DFT results

MACE-MPA-0 (machine-learned potential) gives VFeF6 [R-3] (remark: without LO-TO splitting) a highest phonon wavenumber at q = 0 (without LO–TO splitting) of 509 cm-1.

SevenNet-l3i5 (machine-learned potential) predicts that marcasite-type RuN₂ (remark: without LO-TO splitting) has a highest phonon wavenumber at q = 0 (without LO–TO splitting) of 922 cm-1.

vdW-DF-cx predicts that monoclinic ordered Ba₀.₂Ca₀.₈O [C2/m, monoclinic] has an average volume per atom of 15.2 Å³ per atom.

PBEsol predicts that TiNb2WN4 [P3m1] has a lowest zone-centre optic mode frequency (negative when imaginary) of 115.2 cm-1.

r2SCAN+D3(BJ) gives orthorhombic ordered Zr₀.₅Hf₀.₅N [Pmmn, orthorhombic] an average volume per atom of 11.7 Å³ per atom.

HSE12s gives trigonal TaNbSi₂C₄ [P3m1, trigonal] (biaxially strained by -4.5% in the (101̄0) plane) (remark: doubtful) a near-Fermi-level density of states (DOS, window half-width ≈ 0.2 eV) of 0.263 states/eV per atom.

PBEsol predicts that monoclinic Ba₂AlIn₃Se₄Te₄ [Pm, monoclinic] has a v_L (polycrystal) of 2.758 km/s, a speed of sound (shear waves, polycrystal) of 1.525 km/s and a θ_D from elastic constants of 157.3 K.

PBEsol+SOC predicts that tetragonal NbAg₂Au [I4/mmm, tetragonal] has a near-Fermi-level density of states (DOS, window half-width ≈ 0.2 eV) of 0.521 states/eV per atom.

PBEsol predicts that rhombohedral CrPdFe₃Ni [R3m, rhombohedral] (remark: doubtful: the cells may be in different spin or electronic states, so their differences needn't come from the stated change) has a maximum zone-centre vibrational frequency of the computational cell of 395.9 cm-1 and a formation energy referenced to the F4̄3m phases of CrPdNi₄ and CrPdFe₄ of 7.949 meV/atom.

evGW0@r2SCAN predicts that monoclinic Sr₂Zn₃CdO₆ [C2, monoclinic] (keeping the Ba₂Zn₃CdO₆ lattice) has a theoretical min. direct gap of 2.388 eV.

PET-OMAD-S (machine-learned potential) predicts that rhombohedral ordered Cd₀.₂₅Zn₀.₇₅O [R3m, rhombohedral] (at a pressure of 3 GPa) has an average volume per atom of 12.5 Å³ per atom.

PBEsol predicts that hexagonal Ba₂CuZnSn₂ [P6̄m2, hexagonal] (remark: without LO-TO splitting) has a highest phonon wavenumber at q = 0 (without LO–TO splitting) of 183 cm-1.

r2SCAN predicts that monoclinic In₃Ga₃Sb₂AsP₃ [Cm, monoclinic] has a P–neighbour distance averaged over the 4 closest atoms of 2.496 Å and an As–neighbour distance averaged over the 4 closest atoms of 2.526 Å.

r2SCAN predicts that orthorhombic Gd₂Ni₂Si₅Ge [Amm2, orthorhombic] has an average volume per atom of 16.2 Å³ per atom.

PBEsol predicts that ScTiPd2 [P4/mmm] has a lowest zone-centre optic mode frequency (negative when imaginary) of 89.14 cm-1.

r2SCAN gives alpha-Zr a ρ_ph(300 K) in the ab plane of 44.53 uOhm cm, a phonon contribution to the c-axis resistivity at 300 K of 37.79 uOhm cm, a λ_ep of 0.533 and an electron mean free path at 300 K of 3.893 nm. In the lab, Zr (P63/mmc) shows a resistivity of 40 μΩ cm (hcp, 293 K), a resistivity of 40 μΩ cm (α hcp) and an electron–phonon coupling constant of 0.41 (empirical value).

PBEsol predicts that tetragonal BaMg₂Zn₂ [I4/mmm, tetragonal] has a lowest zone-centre optic mode frequency (negative when imaginary) of 94.88 cm-1, a ρ_ph(300 K) in the ab plane of 23.11 uOhm cm, a phonon contribution to the c-axis resistivity at 300 K of 27.19 uOhm cm, a λ_ep of 0.538 and an electron mean free path at 300 K of 5.390 nm.

r2SCAN predicts that perovskite GdScO₃ (uniaxial strain ε = -2% along [001]) (remark: without LO-TO splitting) has a highest phonon wavenumber at q = 0 (without LO–TO splitting) of 670 cm-1. As measured, unstrained GdScO3 (Pnma) has a highest zone-centre phonon of 669 cm⁻¹ (single crystal, polarized Raman scattering at room temperature).

r2SCAN gives tetragonal LuPd₂Ge₂ [I4/mmm, tetragonal] a ρ_ph(300 K) in the ab plane of 36.19 uOhm cm, a phonon contribution to the c-axis resistivity at 300 K of 14.15 uOhm cm, a λ_ep of 0.618 and an electron mean free path at 300 K of 5.165 nm.

B1WC predicts that Mg5SSe4 [Immm] (+1.2% uniaxial strain along [010]) has a theoretical energy band gap of 2.76 eV.

LDA gives cubic MgTiRhAl [F4̄3m, cubic] a theoretical energy band gap of 0.79 eV.

PBEsol predicts that monoclinic ordered Al₀.₅Ga₀.₅ [Cm, monoclinic] has an average volume per atom of 22.0 Å³ per atom.

PET-OMAD-S (machine-learned potential) predicts that trigonal SnPb₂SSe₂ [P3̄m1, trigonal] has a bulk modulus B of 50 GPa.

PET-OMat-S (machine-learned potential) predicts that rhombohedral Cd₄HgSeTe₄ [R3m, rhombohedral] has an average volume per atom of 35.1 Å³ per atom.